First-principles data

hexagonal Ta<sub>4</sub>SnC<sub>2</sub>P [P-6m2, no. 187] / MS-B86bl / calculated E<sub>g</sub>: 0.00 eV
tetragonal SrAgGaN [P4/nmm, no. 129], on the lattice of SrCuGaN / HISS+SOC / calculated E<sub>g</sub>: 0.00 eV
tetragonal Ba<sub>2</sub>Zn<sub>2</sub>AsSbF<sub>2</sub> [P4mm, no. 99], -1.5% uniaxial strain along [100] / HSE06 / calculated E<sub>g</sub>: 0.55 eV
tetragonal Ni<sub>3</sub>ZnAl<sub>2</sub> [P4/mmm, no. 123] / HISS / calculated E<sub>g</sub>: 0.00 eV
CuGa2AsS2 [I-4m2] / GW (G₀W₀@r²SCAN) / calculated E<sub>g</sub>: 0.67 eV
orthorhombic B<sub>2</sub>S<sub>3</sub> [Cmc2<sub>1</sub>, no. 36], -0.5% uniaxial strain along [100] / MGGAC / calculated E<sub>g</sub>: 2.94 eV [experimental value: unstrained B2S3 (phase not stated): band gap = 3.7 eV]
rhombohedral CsAcTeSe [R3m, no. 160], -0.5% uniaxial strain along [11-20] / r2SCAN / calculated E<sub>g</sub>: 2.37 eV
tetragonal ordered ZnSe<sub>0.8</sub>Te<sub>0.2</sub> [I-4m2, no. 119], -1% biaxial strain in the (100) plane / HSEsol / calculated E<sub>g</sub>: 2.01 eV
tetragonal SrNbNO<sub>2</sub> [P4mm, no. 99] / GW (G₀W₀@PBE) / calculated E<sub>g</sub>: 2.90 eV [experimental value: SrNbNO2 (perovskite, I4/mcm): band gap = 1.8 eV (powder, UV-vis diffuse reflectance spectroscopy)]
monoclinic ordered In<sub>0.25</sub>Al<sub>0.75</sub>N [Pm, no. 6] / PBE0@PBE / calculated E<sub>g</sub>: 4.01 eV
Li4OBr2 [I4/mmm] / TASK / calculated E<sub>g</sub>: 7.39 eV
L12 Fe<sub>3</sub>Pt [Pm-3m, no. 221] / BEEF-vdW / calculated E<sub>g</sub>: 0.00 eV
hexagonal LaSi<sub>2</sub> [P6/mmm, no. 191] / r2SCAN / calculated E<sub>g</sub>: 0.00 eV [experimental value: LaSi2 (C_c): band gap = 0 eV (a metal, no gap)]
monoclinic ordered Cd<sub>0.25</sub>Zn<sub>0.75</sub>WO<sub>4</sub> [P2, no. 3], +2% biaxial strain in the (100) plane / HSE06 / calculated E<sub>g</sub>: 4.36 eV
orthorhombic SrZrF<sub>6</sub> [Cmme, no. 67], on the lattice of BaZrF6 / MS1 / calculated E<sub>g</sub>: 6.82 eV
GdOBr [P4/nmm] / r2SCAN / calculated E<sub>g</sub>: 2.34 eV